Computed values

DFT-PBEsol gives ZrAuZn₄ [P6/mmm] (+1.6% biaxial strain in (112̄0), no Poisson relaxation) (remark: without LO-TO splitting) a top optical phonon of 219 cm-1.
DFT-r2SCAN predicts that B4N3P [Pm] (remark: without LO-TO splitting) has a top optical phonon of 1085 cm-1.
SevenNet-0 (machine-learned potential) predicts that MgAsO₃ [R3̄] (remark: without LO-TO splitting) has a top optical phonon of 556 cm-1.
MACE-MPA-0 (machine-learned potential) gives FeB (iron monoboride) [Cmcm] (+2.4% biaxial strain in (001), no Poisson relaxation) (remark: without LO-TO splitting) a top optical phonon of 688 cm-1.
DFT-PBEsol gives Cd₄PbS₅ [R3m] (remark: without LO-TO splitting) a top optical phonon of 300 cm-1.
DFT-r2SCAN gives Ba₂SnF₆ [Immm] (remark: without LO-TO splitting) a top optical phonon of 310 cm-1.
HSEsol gives LaAg2Al2 [I4/mmm] (at 6 GPa) (remark: without LO-TO splitting) a top optical phonon of 386 cm-1.
DFT-r2SCAN gives GaAl₃P₄ [P3m1] (lattice parameters set to GaAl₃As₄ values) (remark: without LO-TO splitting) a top optical phonon of 415 cm-1.
DFT-r2SCAN gives Ga₂AlSb₃ [I4̄m2] (+1.2% uniaxial strain parallel to [100]) (remark: without LO-TO splitting) a top optical phonon of 331 cm-1.
rVV10 predicts that SnSTe [C2/m] (remark: without LO-TO splitting) has a top optical phonon of 255 cm-1.
modified Tersoff (force field) gives hexagonal diamond Si [P63/mmc] (+1% uniaxial strain along [0001]) (remark: without LO-TO splitting) a top optical phonon of 610 cm-1. In the lab, unstrained Si (4-layer polytype, P63/mmc) shows a highest zone-centre phonon of 516 cm⁻¹ (powder, Raman at room temperature).
CHGNet 0.3.0 (machine-learned potential) predicts that Cu₂In [Cmcm] ((001) biaxial strain, ε = +1.5%) (remark: without LO-TO splitting) has a top optical phonon of 207 cm-1.
DFT-r2SCAN gives Sr₃Al₂O₆ (tristrontium aluminate) [I4/mmm] (remark: without LO-TO splitting) a top optical phonon of 741 cm-1.
MACE-MPA-0 (machine-learned potential) predicts that Mg₂HgZnS₄ [P3m1] (remark: without LO-TO splitting) has a top optical phonon of 360 cm-1.
DFT (LDA) predicts that Ba₂IrAuN [P4/mmm] (remark: without LO-TO splitting) has a top optical phonon of 893 cm-1.
PET-OMat-S (machine-learned potential) gives Sc3Au [Pm-3n] (remark: without LO-TO splitting) a top optical phonon of 283 cm-1.
DFT-r2SCAN predicts that Nb₂CuCS₂ [P3m1] (under an applied pressure of 5 GPa) (remark: without LO-TO splitting) has a top optical phonon of 639 cm-1.
DFT-PBEsol predicts that RbK₂P [Fm3̄m] (remark: without LO-TO splitting) has a top optical phonon of 136 cm-1.
PET-OMat-S (machine-learned potential) predicts that Ti₃MoRu₂ [P4/mmm] (remark: without LO-TO splitting) has a top optical phonon of 332 cm-1.
PET-OMAD-S (machine-learned potential) gives KAgH2 [C2/m] (remark: without LO-TO splitting) a top optical phonon of 1205 cm-1.
DFT-r2SCAN predicts that RbNbSe₃ [Cmc2₁] (remark: without LO-TO splitting) has a top optical phonon of 324 cm-1.
N12 predicts that antiperovskite Sr₃SnO [Pm3̄m] ((001) biaxial strain, ε = -2.4%) (remark: without LO-TO splitting) has a top optical phonon of 298 cm-1.
DFT-PBEsol predicts that Hg₄ZnS₅ [I4̄m2] (remark: without LO-TO splitting) has a top optical phonon of 281 cm-1.
DFT-PBEsol gives HfRuRhGa [F4̄3m] ((001) biaxial strain, ε = +3%) (remark: without LO-TO splitting) a top optical phonon of 218 cm-1.
MACE-MPA-0 (machine-learned potential) gives NaBaLaCl6 [P3] (remark: without LO-TO splitting) a top optical phonon of 222 cm-1.
DFT-r2SCAN gives MgCd3Se2Te2 [Cmm2] (remark: without LO-TO splitting) a top optical phonon of 268 cm-1.
DFT-PBEsol predicts that CSi₃ [R3̄m] (remark: without LO-TO splitting) has a top optical phonon of 718 cm-1.
DFT-HSE06 gives FeCu₂Ga₄ [I4/mmm] (remark: without LO-TO splitting) a top optical phonon of 295 cm-1.
DFT-PBEsol gives Al₅P₃Sb₂ [I4̄m2] (remark: without LO-TO splitting) a top optical phonon of 425 cm-1.
DFT-HSE06 predicts that Cu₂HgPbS₄ [I4̄2m] (+2% biaxial strain in (001), no Poisson relaxation) (remark: without LO-TO splitting) has a top optical phonon of 301 cm-1.
DFT-PBEsol predicts that K₂CaCl₄ [C2/m] (+2% biaxial strain in (010), no Poisson relaxation) (remark: without LO-TO splitting) has a top optical phonon of 235 cm-1.
DFT-PBEsol gives Ca₃Mg₃Zn₂ [P6̄2m] (remark: without LO-TO splitting) a top optical phonon of 209 cm-1.